Simulation summary

When a substitutional calcium impurity at the scandium site in monoclinic wolframite scandium orthoniobate (on 1 of 4 sublattice sites) is calculated with DD-RSH-CAM, the calculated largest energy gap near the Fermi level is 4.195 eV, the calculated highest occupied to lowest unoccupied eigenvalue gap is 1.499 eV, the net spin magnetic moment per cell is 1 Bohr magnetons and the largest local magnetic moment (spin contribution) is 0.484 Bohr magnetons. Experiment gives undoped ScNbO4 (monoclinic wolframite-type, P2/c) a band gap of 4.8 eV (powder, UV-vis diffuse reflectance).

When β-magnesium molybdate in C2/m, #12 is calculated with DD-r2SCANH, the calculated largest energy gap near the Fermi level is 6.799 eV and the calculated highest occupied to lowest unoccupied eigenvalue gap is 6.799 eV. In experiments on it, the band gap is 4.97 eV (single crystal, optical absorption edge).